Computed values

Compound	Symmetry	Case	Method	Remark	Result	experiment
WTiV2O8	C2/m	+1.5% axial strain in the [100] direction	PBE	-	maximum first-shell V–neighbour separation r_max 2.019 angstrom; avg. transverse strain εT -0.565 %	-
ordered Ga0.125Al0.875	Cmmm	-2% axial strain in the [010] direction	PBEsol	-	cell volume per atom 16.3 Å³/atom	-
Cs2LiGaCl6	P4/mmm	-	SevenNet-l3i5 (machine-learned potential)	without LO-TO splitting	top zone-centre optical mode 367 cm^-1	-
Mn6RuPdN2	P4/mmm	+1.5% (001) biaxial strain	r2SCAN	-	magnetic moment per atom 2.04 μB/atom	-
t-ZrO2	-	+1.2% (001) biaxial strain	PET-OMAD-S (machine-learned potential)	-	cell volume per atom 11.3 Å³/atom	unstrained ZrO2 (P42/nmc): volume = 11.13 Å³/atom (diffraction)
ScGa2AlO6	R3	-	PBE	doubtful	reciprocal of the direction-averaged inverse hole effective mass 1.964 m0	-
LaBi2ScO6	R3	-	PET-OMat-S (machine-learned potential)	without LO-TO splitting	top zone-centre optical mode 555 cm^-1	-
BiFeO3	R3m	-	LAK	-	magnetic moment per atom 0.99 μB/atom	BiFeO3 (perovskite): saturation moment per atom = 0.01 μB (in a saturating field, 5 K, weak ferromagnetism of canted antiferromagnet, epitaxial film, SQUID magnetometry)
ordered InTe0.5Se0.25S0.25	I-4m2	+4.5% (001) biaxial strain	PBEsol	-	relative change in the (001) interplanar spacing -2.817 %	-
PtPdSi	F-43m	-3% axial strain in the [001] direction	rev-vdW-DF2	-	DOS near EF (about ±0.2 eV) 0.405 states/eV per atom; Fermi velocity averaged over the Fermi surface 7.299 10⁵ m/s; strain energy 2.000 meV atom⁻¹; tension-positive uniaxial stress -3.807 GPa	-
Ba2LaCu3O7	Pmmm	at 7.5 GPa	PBEsol	-	DOS near EF (about ±0.4 eV) 0.327 states/eV per atom	-
Bi7As3	Cm	-	LDA	without LO-TO splitting	top zone-centre optical mode 216 cm^-1	-
ordered In0.5Ga0.5Te	P63mc	-	PBE+D3(BJ)	doubtful: the gap is so narrow that the bands may be crossed or inverted	calculated band gap 0.05 eV	-
Cd6SSe5	R3	-	Stillinger-Weber (force field)	-	Voigt–Reuss–Hill shear modulus 32.77 GPa; Hill-averaged Young's modulus 81.95 GPa; single-crystal elastic constant C11 100.3 GPa; single-crystal elastic constant C12 34.04 GPa; single-crystal elastic constant C13 29.80 GPa; single-crystal elastic constant C33 104.5 GPa	-
PtNiSi	F-43m	-	SevenNet-l3i5 (machine-learned potential)	-	formation energy from the elements -0.63 eV per atom	-
MgO	Fm-3m	-1.6% biaxial strain in the (001) plane	PBEsol	-	calculated band gap 4.59 eV	unstrained MgO (Fm-3m): band gap = 7.8 eV